DFT results

monoclinic InO4Ta (+6.75% shear strain between [100] and [010]) was studied in AM05, where its calculated minimum vertical band gap equals 3.639 eV.
Within DFT (LDA), F4N2Ta (space group P-1, triclinic) (+1.5% uniaxial strain along [001]) is found to have an average DOS within approximately ±0.2 eV of the Fermi level of 0.667 states/eV per atom.
Within N12, Br6K2LaRb (space group R3, rhombohedral) (-0.5% biaxial strain in the (0001) plane) is found to have an average volume per atom of 42.1 Å³ per atom.
Zn4TeSeCl4 (space group C2/m) was studied in PBEsol+D3(BJ) (remark: doubtful: it includes the strain energy of another functional's geometry), where its mixing enthalpy with respect to P-3m1 Zn2SeCl2 and P-3m1 Zn2TeCl2 equals 12.12 meV/atom.
MgScS2 (space group R-3m) was studied in AM05, where its average volume per atom equals 17.3 Å³ per atom.
As3HfLaZn (space group P2_1/m, monoclinic) was studied in PET-OMat-S (machine-learned potential), where its formation energy per atom equals -0.92 eV/atom.
Within HSEsol, TeZn (space group P6_422, hexagonal) is found to have a calculated minimum vertical band gap of 1.231 eV. When TeZn (F-43m) is measured, the band gap is 2.26 eV.
Within PET-OMat-S (machine-learned potential), AsLi2Rb (space group R3m, rhombohedral) is found to have an elastic constant C11 of 61.89 GPa, an elastic constant C12 of 5.22 GPa, an elastic constant C13 of -2.50 GPa, an elastic constant C33 of 40.80 GPa and an elastic constant C44 of -0.06 GPa.
Be2Se4TeZn3 (space group R3m, rhombohedral) was studied in PET-MAD-S 1.6 (machine-learned potential) (remark: without LO-TO splitting), where its highest phonon wavenumber at q = 0 (without LO–TO splitting) equals 533 1/cm.
Within BEEF-vdW, As7GaIn6 (space group R3m, rhombohedral) (remark: doubtful: it includes the strain energy of another functional's geometry) is found to have a formation energy per atom of -0.21 eV/atom.
Within DFT-PBEsol, CuGaPt2 (space group P4/mmm, tetragonal) (on the lattice of Pt2CuAl) is found to have a basal-plane resistivity scaling figure of merit (ρ0λ) of 24.32 10⁻¹⁶ Ω m² and a ρ × λ parallel to the c axis of 16.96 10⁻¹⁶ Ω m².
Within mBEEF, O6PdSr2Zr (space group Fm-3m, cubic) is found to have an average volume per atom of 13.1 Å³ per atom.
Within DFT-HSE06, RbS2Y (space group P6_3/mmc, hexagonal) is found to have an average volume per atom of 27.3 Å³ per atom. In experiments on RbS2Y (R-3m), the volume is 26.95 Å³/atom (302 K, diffraction).
NbTi6V2Zn3 (space group Cmmm, orthorhombic) was studied in SevenNet-l3i5 (machine-learned potential), where its transverse sound velocity vt of the polycrystalline aggregate equals 2.214 km s⁻¹ and its elastic-constant Debye temperature TD equals 296.8 K.
Within DFT-HSE06, ordered Mg0.4Cd0.6S0.8Se0.2 (space group R3m, rhombohedral) is found to have a calculated E_gap of 2.12 eV.
Within vdW-DF-cx, AlIrLiTa (space group F-43m, cubic) is found to have a formation energy per atom of -0.64 eV/atom.
Pb2Zn2S3Te (space group R3m) was studied in DFT-HSE06, where its average volume per atom equals 28.3 Å³ per atom.
Ba3Zn3SbAs2H3 (space group R3) was studied in DFT-PBEsol, where its bulk modulus B0 equals 50 GPa.
AlCo2Si (space group P4/mmm, tetragonal) was studied in HSE12s, where its lowest optical-branch frequency at the BZ center (negative for an imaginary mode) equals 219.7 1/cm.
GeS8V3 (space group Immm, orthorhombic) was studied in DFT-r2SCAN, where its average nearest-neighbor distance around Ge (CN = 6) equals 2.414 Å.
Within PET-OMAD-S (machine-learned potential), Cu3Ru5 (space group P-6m2, hexagonal) is found to have a formation energy per atom of 0.08 eV/atom.
Within DFT-r2SCAN, Ga3Mg3Pd2Pt (space group P-62m, hexagonal) is found to have a formation energy per atom of -0.62 eV/atom.
AsO6PbV (space group P312, trigonal) was studied in r2SCAN+SOC (remark: doubtful), where its electron effective mass m* equals 1.39 m0.
Within rVV10, Ni3Ag (space group Pm-3m) is found to have a magnetic moment per atom of 0.38 Bohr magnetons per atom.
ordered LaAlSe0.5S1.5 (space group Pm, monoclinic) was studied in DFT-r2SCAN, where its static dielectric constant equals 40.1.
Within rVV10, Br6Cu2Sn (space group R-3, rhombohedral) (at 8 GPa) is found to have a lowest optical-branch frequency at the BZ center (negative for an imaginary mode) of 33.39 1/cm.
Ca2CoO3 (space group P-3m1, trigonal) (on the lattice of Ca2MnO3) was studied in TASK, where its highest spin moment of any atom equals 2.696 Bohr magnetons.
Within DFT (LDA), CrAg3Se4 (space group P-43m) (remark: doubtful; without LO-TO splitting) is found to have a highest phonon wavenumber at q = 0 (without LO–TO splitting) of 290 1/cm.
Within DD-r2SCANH, S2TeZn3 (space group I2_12_12_1, orthorhombic) is found to have a calculated minimum vertical band gap of 2.247 eV.
Nb4ScTa3 (space group P4/mmm, tetragonal) was studied in DFT-r2SCAN, where its average DOS within approximately ±0.2 eV of the Fermi level equals 1.432 states/eV per atom.
Within HSEsol, AlInRaTe4 (space group I222, orthorhombic) (+2.4% uniaxial strain along [100]) is found to have a calculated E_gap of 1.96 eV.
Within DFT-PBEsol, AgAuCuPd (space group P4mm, tetragonal) (remark: without LO-TO splitting) is found to have a highest phonon wavenumber at q = 0 (without LO–TO splitting) of 222 1/cm.